compound	space group	case	method	remark	result	experimental value
LaCuS2	P3m1	(11-20) surface, 8.1 Å film	r2SCAN+rVV10	-	surface energy 0.67 J/m2	-
4H-ZnS	P63mc	-	r²SCAN	-	lattice constant a 3.808 Å; lattice constant c 12.47 Å	a = 3.814, c = 12.46 Å (4H)
CrSc2H6	#225	-	HSE	-	theoretical smallest direct gap 1.500 eV	-
RuCa2Si2	#12	(010) face, 4.3 Å film	r²SCAN	-	surface energy 1.22 J/m2	-
Re3SnS4Te4	R3m	-	r2SCAN+D3(BJ)	-	density of states within about 0.4 eV of the Fermi level 0.396 states/eV per atom	-
AlGaMgSe2STe	#1	-	GGA-PBEsol	-	bulk modulus 36 GPa	-
211 MAX phase AlTa2C	-	substitutional Cd on the Al site (Cd(Al)), 1 in 8	HSE	-	substitution energy 1.11 eV	-
Ti4RhCo	P4/mmm	(110) surface, 8.5 Å film	PBEsol+DMFT	-	largest lasting moment of a d shell in the paramagnet 0.332 μB; largest instantaneous moment of a d shell 1.679 μB; mass enhancement of the quasiparticles 1.282	-
wolframite-type magnesium tungstate	-	-	M08-SO	-	theoretical widest gap near the Fermi level 8.115 eV; theoretical gap between filled and empty levels 8.115 eV	band gap 4.06 eV (wolframite, monoclinic)
beta-nickel pyrophosphate	-	-	HSE	not the ground state	lattice constant a 6.435 Å; lattice constant b 8.268 Å; lattice constant c 4.476 Å; density 4.170 g/cm³; mean distance to the nearest neighbour 1.618 Å; β of the conventional cell 103.0 °	density 4.1698 g/cm³ (β, single crystal, 853 K, X-ray density, high-temperature Weissenberg X-ray)
Cu4Zn4Al	I4/mmm	(100) surface, 7.8 Å film	r²SCAN	-	theoretical band gap 0.00 eV	-
Al4GaBN6	#143	substitutional C on the N site (C(N)) (site 1 of 4), 1 in 18	r²SCAN	-	net spin moment of the cell 1 μB; largest spin moment on one atom 0.333 μB	-
Fe3Si4	#12	(010) face, 3.6 Å film	LDA+SOC	-	magnetic moment 0.83 μB/atom	-
Zn5Pd4Rh	#123	substitutional Cd on the Zn site (Cd(Zn)) (site 1 of 3), 1 in 20	vdW-DF3-opt1	doubtful: it includes the strain energy of another functional's geometry	substitution energy 0.63 eV	-
ordered AlP0.25As0.75	#121	neutral Al-on-As antisite defect (Al(As)) (site 2 of 2), 64-atom cell	SCAN+rVV10	-	net spin moment of the cell 2 μB; largest spin moment on one atom 0.164 μB	-
Al6NiRhCo4	#44	-	GGA-PBEsol	-	density 6.617 g/cm³; mean distance to the nearest neighbour 2.450 Å; lattice constant a 4.049 Å; lattice constant b 5.705 Å; lattice constant c 12.15 Å; mean distance from Rh to its 8 nearest neighbours 2.509 Å	-